Calculated properties

PBE gives GeS (R3m) (+2% uniaxial strain along [0001]) a cell volume per atom of 21 Å³/atom. As measured, unstrained GeS (Pnma) has a volume of 20.48 Å³/atom (diffraction). rSCAN predicts that InGa2AlSb4 (P1) (P1 order with 67% unlike pairs) (remark: doubtful: it includes the strain energy of another functional's geometry) has a ΔH_f of -0.2 eV/atom. r2SCAN gives wurtzite aluminum nitride (P6_3mc, hexagonal) (uniaxial strain ∥ [11-20]: -4.5%) an average electron effective mass of 0.31 m₀. PBEsol predicts that CdHg3Zn2O6 (P3m1, trigonal) (under 6 GPa pressure) has a computed electronic band gap of 0.0 eV. SevenNet-0 (machine-learned potential) gives ScHfCo4 (F-43m, cubic) a Voigt–Reuss–Hill shear modulus of 42.86 GPa, an E_VRH of 117.6 GPa, a C11 of 193.6 GPa, a C12 of 133.4 GPa and a C44 of 54.27 GPa. LDA gives Si3H (P-3m1) (+2% biaxial strain in the (0001) plane, other dimensions held) (remark: without LO-TO splitting) a highest Γ-point phonon frequency of 2156 cm⁻¹. SevenNet-l3i5 (machine-learned potential) gives Fe5Co4Pt2Ni3 (P4mm, tetragonal) (uniaxial strain ∥ [001]: -3%) (remark: doubtful: it relaxed to a cell whose proportions differ from the given one's by over 8%) an energy relative to the unstrained structure of 1.003 meV per atom and a uniaxial stress σ (positive in tension) of -0.787 GPa. PBE predicts that ZnZrN2 (Ima2, orthorhombic) (remark: doubtful: it includes the strain energy of another functional's geometry) has a ΔH_f of -0.6 eV/atom.